Calculated properties

compound, space group, system, theory, remark, computed band gap Eg [eV], measured
Ti2V2Si3Ge, Pm, -, revPBE, -, 0.00, -
ScGe2SbTe5, P3m1, at 4 GPa, GW (G0W0 from PBE), "doubtful: the step to a band edge, which was taken from another method's bands, may not hold here", 0.26, -
MgTiO3, C2/m, -, DFT-PBEsol, -, 2.83, "MgTiO3 (geikielite, R-3): band gap = 3.7 eV"
In6WO12, R-3, -, SCAN, -, 2.68, -
MgSiN2, P3m1, fixed MgGeN2 cell, revTPSS, -, 1.07, "unstrained MgSiN2 (wurtzite-type superstructure, orthorhombic, Pna21): band gap = 5.6 eV (powder, X-ray absorption and emission spectroscopy)"
HfWO4, P4/mmm, -, rSCAN, -, 0.00, -
CuAlCl4, Cmmm, -, r²SCAN+rVV10, -, 1.68, "CuAlCl4 (P-42c): optical gap = 4.39 eV (powder, diffuse reflectance)"
BeZnSeTe, P3m1, "+3% biaxial strain in the (0001) plane, other dimensions held", RPBE, -, 1.27, -
AlIn2GaO6, R3, on the lattice of ScIn2GaO6, PBE0, -, 3.67, -
BiSbS2I2, Pmn21, +0.5% uniaxial strain along [100], GW (G0W0 from PBE), -, 2.19, -
Li4AgCl5, R-3m, +2% [11-20] uniaxial strain, DFT (LDA), -, 3.44, -
WS3, P4/nmm, at 1.5 GPa, GFN1-xTB (tight binding), doubtful: it relaxed to a cell whose proportions differ from the given one's by over 8%, 0.00, -
TiNbN2, P4/mmm, -, DFT-PBEsol, -, 0.00, -
ScBiO2S, I4mm, -, DFT-PBE, -, 1.69, -
PbS, P63mc, -, rev-vdW-DF2, -, 0.26, "PbS (cubic, Fm-3m): band gap = 0.41 eV (298 K)"
YAlSe3, Imma, -, PBE0@PBE, -, 2.07, -